First-principles data

orthorhombic CsH2SI in Pmma, orthorhombic by PET-OMat-S (machine-learned potential) (remark: doubtful: it relaxed to a cell whose proportions differ from the given one's by over 8%) -> V/N 38 Å³ per atom
MgTe in R3m, at 2 GPa by DFT (PBEsol) -> V/N 32 Å³ per atom [experiment: MgTe (P63mc) at ambient pressure: volume 33.00 Å³/atom (diffraction)]
triclinic Ga4Se3S5 in P1, triclinic, -2.4% biaxial strain in the (001) plane by PET-OMat-S (machine-learned potential) -> V/N 25 Å³ per atom
phenacite-type Ge3N4 by OFR2 -> V/N 12 Å³ per atom
rhombohedral BaTiO3, +1.6% biaxial strain in the (0001) plane by PBEsol+U (remark: doubtful) -> V/N 13 Å³ per atom [experiment: unstrained BaTiO3 (R3m): volume 12.83 Å³/atom (diffraction)]
trigonal GeSi6C in P3m1, trigonal, +1% biaxial strain in the (0001) plane by PET-MAD-S 1.6 (machine-learned potential) -> V/N 18 Å³ per atom
tetragonal Cs2HgGeSe4 in I-42m, tetragonal by DFT (PBEsol) -> V/N 32 Å³ per atom
trigonal Ta-V-Pd compound Ta2VPd9 in P-3m1, trigonal by HSE06 hybrid DFT -> V/N 15 Å³ per atom